DFT results

Q: What does HSE06@PBE give for HfZrSe4 (P-4m2)?
A: The theoretical band gap is 1.2 eV.

Task: estimate the DFT-r2SCAN result for Ti3CoNi4Si4 (Pm).
Answer: theoretical band gap 0.0 eV

Task: estimate the PBE0 result for ordered InSb0.5As0.5 (P-4m2) (P-4m2 ordering, 33% unlike pairs).
Answer: theoretical band gap 0.0 eV
Experiment gives InSb0.5As0.5 (alloy, zinc blende, F-43m) a band gap of 0.11 eV (film, 5 K, magneto-infrared transmission).

Task: estimate the TPSS result for BaNi2P2O8 (R-3).
Answer: theoretical band gap 2.2 eV

Task: estimate the LAK result for Li3Si (Pm-3m).
Answer: theoretical band gap 0.0 eV

Q: What does LDA (VWN) give for 1T-stannic selenide (P-3m1)?
A: The theoretical band gap is 0.2 eV.
In the lab, SnSe2 (P-3m1) shows a band gap of 1.2 eV (300 K, optical absorption).

Task: estimate the DFT-r2SCAN result for TiMo7 (C2/m) (-3% uniaxial strain along [001]).
Answer: theoretical band gap 0.0 eV

Q: What does DFT (LDA) give for Pb2ZrTiO6 (Amm2) (-2.25% biaxial strain in the (001) plane)?
A: The theoretical band gap is 2.1 eV.

Q: What does vdW-DF-cx give for LaYTa2O8 (P2)?
A: The theoretical band gap is 3.9 eV.

Task: estimate the DFT-PBE result for TaZr2W4Al (P4/mmm).
Answer: theoretical band gap 0.0 eV

Q: What does GW (G₀W₀@PBE) give for Hf2TiO6 (P-3m1)?
A: The theoretical band gap is 3.4 eV.

Task: estimate the DFT-PBEsol result for CaHgGeSb2 (P-6m2) ((0001) plane strained biaxially by -0.8%).
Answer: theoretical band gap 0.0 eV

Task: estimate the GW (G₀W₀@PBEsol) result for SiPBr (Ima2) (+3% uniaxial strain along [001]).
Answer: theoretical band gap 1.9 eV

Q: What does GW (G₀W₀@PBE) give for demicheleite-(Cl) (bismuth thiochloride) (remark: doubtful: the step to a band edge, which was taken from another method's bands, may not hold here)?
A: The theoretical band gap is 2.5 eV.
Experiment gives it a band gap of 1.89 eV (SbSI type).

Q: What does HSE06@PBE give for ordered W0.75Mo0.25O3 (I4mm) (ε_[110] = -2.4%, uniaxial)?
A: The theoretical band gap is 2.0 eV.

Q: What does DFT-PBEsol give for Au3Ag2Sn (C2/m) ((001) plane strained biaxially by -1%)?
A: The theoretical band gap is 0.0 eV.

Q: What does HSE06@PBE give for HfZrO4 (Pmmn) (-2% biaxial strain in the (001) plane)?
A: The theoretical band gap is 6.4 eV.

Q: What does DFT-PBEsol give for TlBPAs (R3m) (-3% equibiaxial strain in (11-20), other strain components zero)?
A: The theoretical band gap is 0.0 eV.

Q: What does DFT-PBE give for CoPd3Si8 (R-3m)?
A: The theoretical band gap is 0.0 eV.

Task: estimate the DFT-r2SCAN result for HfMoSe4 (P-6m2) (under 6 GPa pressure).
Answer: theoretical band gap 0.0 eV

Task: estimate the PW91 result for Li2LuBiS4 (C2/m).
Answer: theoretical band gap 2.0 eV

Q: What does DFT-PBE give for Ag3Zn3Ge2 (Pmm2)?
A: The theoretical band gap is 0.0 eV.

Q: What does DFT-PBEsol give for HfGeO4 (I41/a) (+4.5% shear strain between [100] and [001])?
A: The theoretical band gap is 4.2 eV.

Q: What does revTPSS give for LaLuSi2O7 (C2)?
A: The theoretical band gap is 4.8 eV.

Task: estimate the HSE06@PBE result for ordered Mg0.5Zn0.5O (R-3m) (ε_[0001] = -2.25%, uniaxial).
Answer: theoretical band gap 4.6 eV
Experiment gives Mg0.5Zn0.5O (alloy, P63mc) a band gap of 4.5 eV (film).

Task: estimate the DFT-r2SCAN result for strontium carbodiimide (R-3m) (in the CaCN2 lattice).
Answer: theoretical band gap 4.0 eV

Q: What does DFT-PBEsol give for GeHf5N8 (I-4) (+2% equibiaxial strain in (001), other strain components zero)?
A: The theoretical band gap is 1.7 eV.

Task: estimate the PBEsol0 result for PbTi2SiO8 (P3m1) (under 3 GPa pressure).
Answer: theoretical band gap 4.3 eV

Q: What does DFT-PBE give for Ba2SrSn3O9 (Cmmm)?
A: The theoretical band gap is 0.7 eV.

Q: What does LAK give for ordered In0.5Ga0.5As (Pmn21)?
A: The theoretical band gap is 0.8 eV.
Experimentally, In0.5Ga0.5As (alloy, F-43m) has a band gap of 0.72 eV (polycrystal, 300 K, direct, n = 5e16 to 2.5e18 cm-3, photoconductivity).

Q: What does DFT (LDA) give for In2ScAlN4 (Cm)?
A: The theoretical band gap is 1.2 eV.

Task: estimate the PBE+D3(BJ) result for CaBi2SnO6 (R-3) ((0001) plane strained biaxially by -0.75%).
Answer: theoretical band gap 2.3 eV